tellurite (tellurium(IV) oxide) (-1.5% (001) biaxial strain) was studied in LDA, where its theoretical smallest direct gap equals 2.187 eV. As measured, unstrained TeO2 (Pbca) has an optical gap of 3.7 eV (optical absorption).
BaF2 [P4/nmm] was studied in DD-r²SCANH+SOC, where its theoretical smallest direct gap equals 11.25 eV. In experiments on BaF2 (Fm-3m), the smallest direct gap is 11.0 eV (far-UV reflectance).
Sc2S2Te [Immm, no. 71] was studied in TPSSh, where its theoretical smallest direct gap equals 1.986 eV.
Within TASK, C6H11NO2 [Pna21, no. 33] (at p = 4 GPa) is found to have a theoretical smallest direct gap of 5.848 eV.